DFT results

PdPtSi2 (P21/m) (-3% biaxial strain parallel to (001)) was studied in DFT-PBEsol, where its lattice parameter a equals 5.378 angstrom, its lattice parameter b equals 3.444 angstrom, its unit-cell edge length c equals 6.173 angstrom, its calculated density equals 10.39 g/cm^3, its average distance from each atom to its closest neighbor equals 2.406 angstrom and its shortest Si–neighbor distance in the first coordination shell equals 2.396 angstrom.
MoMnO4 (Cmmm) was studied in rSCAN, where its DOS near E_F (about ±0.2 eV) equals 0.345 states/eV per atom, its spin polarization near E_F equals 25.43 % and its maximum site-projected spin moment equals 3.278 μ_B.
Within PET-MAD-S 1.6 (machine-learned potential), Al4C4Zr (P-3m1) (-1% uniaxial deformation along [1-100]) is found to have a volume per atom of 11.8 Å³ per atom.
Within DFT (LDA), B2NP (P-6m2) is found to have a lowest ω_opt(Γ) (< 0 if imaginary) of -306.9 cm⁻¹.
Within DFT (LDA), K2NbO6Sb (Pmm2) (remark: doubtful) is found to have a hole effective mass m_h* harmonically averaged over directions of 1.221 mₑ.
ZrWHfC3 (P3m1) (on the lattice of ZrWTaC3) was studied in DFT-PBEsol, where its DOS near E_F (about ±0.2 eV) equals 0.250 states/eV per atom.
Within MS2, Ag3SBr (R32) is found to have a hole effective mass m_h* harmonically averaged over directions of 1.270 mₑ.
NaTaSO2 (P4/mmm) (-2% biaxial strain in the (110) plane) was studied in DFT-r2SCAN, where its strain energy per atom equals 11.16 meV per atom and its mean in-plane normal stress in the tension-positive convention equals -5.863 GPa.
Within DFT (LDA), GaAlAsSb (R3m) is found to have a B_0 of 64 GPa.
Within DFT-PBE, SrCaHf2O6 (P4/mmm) (at 6 GPa) is found to have a lattice parameter a of 5.761 angstrom, a unit-cell edge length c of 4.073 angstrom, a calculated density of 7.131 g/cm^3, an average distance from each atom to its closest neighbor of 2.205 angstrom, a shortest Hf–neighbor distance in the first coordination shell of 2.037 angstrom and a longest center-to-vertex distance in the Hf coordination polyhedron of 2.037 angstrom.
Within rVV10, Ge2Te5Y2 (P-3m1) is found to have a formation energy of -0.77 eV atom⁻¹.
Pd3Li3Al2 (Pmm2) was studied in DFT-PBE, where its calculated density equals 5.695 g/cm^3, its average distance from each atom to its closest neighbor equals 2.641 angstrom, its lattice parameter a equals 4.257 angstrom, its lattice parameter b equals 5.656 angstrom, its unit-cell edge length c equals 4.772 angstrom and its ⟨d_NN⟩ (Li site, 12-fold coordination) equals 2.736 angstrom.
Within optB88-vdW, HfSSe (P3m1) (remark: without LO-TO splitting) is found to have a highest-frequency Γ mode without LO–TO splitting of 302 cm⁻¹.
ordered In0.5Al1.5O3 (R3) (with the lattice vectors of InGa3O6) was studied in DFT-PBEsol, where its average distance from each atom to its closest neighbor equals 1.956 angstrom and its ⟨d_NN⟩ (Al site, 6-fold coordination) equals 2.000 angstrom.
Within DFT-PBEsol, cubic lanthanum aluminate (+2% biaxial strain parallel to (111)) is found to have a lattice parameter a of 3.811 angstrom, a calculated density of 6.422 g/cm^3, an average distance from each atom to its closest neighbor of 2.058 angstrom, a shortest O–neighbor distance in the first coordination shell of 1.905 angstrom, a longest center-to-vertex distance in the O coordination polyhedron of 1.905 angstrom and an out-of-plane strain ε_⊥ for the (111) orientation of -0.919 %. Measurements on unstrained LaAlO3 (E2_1 (perovskite type), Pm-3m) find a = 3.79 Å. Measurements on unstrained LaAlO3 (perovskite, R-3c) find a density of 6.532 g/cm³ (from unit-cell volume).
Within PET-OMAD-S (machine-learned potential), C2SiTi (Ima2) is found to have a B_0 of 182 GPa.
Pb3Si3Sn2 (Pm) was studied in DFT-r2SCAN (remark: doubtful: it relaxed to a cell whose proportions differ from the given one's by over 8%), where its volume per atom equals 30.8 Å³ per atom.
Ge6Si5Sn (P3m1) (+1.5% biaxial strain parallel to (0001)) was studied in DFT-PBEsol, where its volume per atom equals 22.9 Å³ per atom.
ordered WS0.25Se1.75 (Pm) was studied in DFT (LDA), where its hole effective mass m_h* harmonically averaged over directions equals 0.825 mₑ.
NiPtSi4Zr2 (Pm) was studied in PET-OMat-S (machine-learned potential), where its volume per atom equals 15.3 Å³ per atom.
Zr3N2O3 (Cmc21) (-2.25% biaxial strain in the (001) plane, other dimensions held) was studied in DFT-PBE, where its calculated E_g (direct) equals 2.901 eV.
Hf2O8TiZr (Pmm2) was studied in DFT-PBE, where its longest center-to-vertex distance in the Hf coordination polyhedron equals 2.152 angstrom.
Within PET-OMat-S (machine-learned potential), ilmenite lithium niobate is found to have a volume per atom of 11.6 Å³ per atom. In the lab, it shows a volume of 11.26 Å³/atom (diffraction).
GeO6Si2 (C2) was studied in r²SCAN+D3(BJ), where its volume per atom equals 12.6 Å³ per atom.
A two-dimensional (2D) nanosheet of MgO4Sn3 was studied in HSE06@PBE (remark: doubtful), where its electron affinity (EA) equals 2.52 eV.
Within DFT-PBEsol, LiO6PTe (Imma) is found to have a formation energy of -1.54 eV atom⁻¹.
Within DFT-PBEsol, Cs2I6LiSb (Fm-3m) (+1.5% biaxial strain parallel to (001)) is found to have a conduction-band effective mass of 0.34 mₑ.
Within SevenNet-0 (machine-learned potential), AgAl4NiRu2 (R-3m) (remark: without LO-TO splitting) is found to have a highest-frequency Γ mode without LO–TO splitting of 284 cm⁻¹.
ZrWN2 (P4/mmm) (at 3 GPa) was studied in DFT-PBEsol, where its lattice parameter a equals 3.113 angstrom, its unit-cell edge length c equals 4.400 angstrom, its calculated density equals 11.80 g/cm^3, its average distance from each atom to its closest neighbor equals 2.200 angstrom, its shortest W–neighbor distance in the first coordination shell equals 2.200 angstrom and its longest center-to-vertex distance in the W coordination polyhedron equals 2.201 angstrom.
Within DFT-r2SCAN, L12 Ag3Mg (Pm-3m) is found to have a DOS near E_F (about ±0.2 eV) of 0.276 states/eV per atom.
Within PET-OMat-S (machine-learned potential), cuprite (cuprous oxide) (+2% uniaxial deformation along [111]) is found to have a lowest ω_opt(Γ) (< 0 if imaginary) of 58.96 cm⁻¹.
LaHfNO2 (Pmma) was studied in SevenNet-l3i5 (machine-learned potential), where its lowest ω_opt(Γ) (< 0 if imaginary) equals -207.8 cm⁻¹.